Calculated properties

Calculations on CoPS (space group Pca21) with G₀W₀@r2SCAN, before the exciton yield a calculated Eg (G0W0, no excitonic correction) of 1.84 eV.
With PBE, we obtain for Rb2NaLuCl6 (space group I4/m) a mean atomic volume of 30 Å3/atom.
Calculations on double perovskite NbInCa2O6 with PBE yield a mean atomic volume of 13 Å3/atom. Experimentally, it has a volume of 12.52 Å³/atom (diffraction).
Calculations on barium cerium molybdenum oxide (Ba2CeMoO6) (space group Fm-3m) with r²SCAN yield a magnetization M of 0.2 μ_B/atom.
With rev-vdW-DF2, we obtain for lithium borocarbide (LiBC) (space group P63/mmc) a magnetization M of 0.0 μ_B/atom.
Calculations on thorium manganese iodide (Th2Mn2I) (space group Cmcm) with r²SCAN yield a volumetric mass density of 8.53 g/cm³, an energy above the convex hull of competing phases of 62 meV per atom, an atomisation energy per atom of 4.25 eV per atom and an electronic density of states at the Fermi level N(EF) of 0.63 per eV per atom.
Calculations on potassium iron fluoride (K3Fe8F24) (space group C2) with r2SCAN+U+rVV10 (remark: the magnetic order is undecided) yield a maximum magnetic moment on an individual atom of 4.09 μ_B, a saturation magnetization of 0.15 T and an energy of the lowest non-ferromagnetic order relative to the ferromagnetic state of -4 meV per magnetic atom.
With r2SCAN+rVV10, we obtain for MgIrO3 (space group R-3) a volumetric mass density of 8.33 g/cm³, an energy above the convex hull of competing phases of 150 meV per atom and an atomisation energy per atom of 5.25 eV per atom.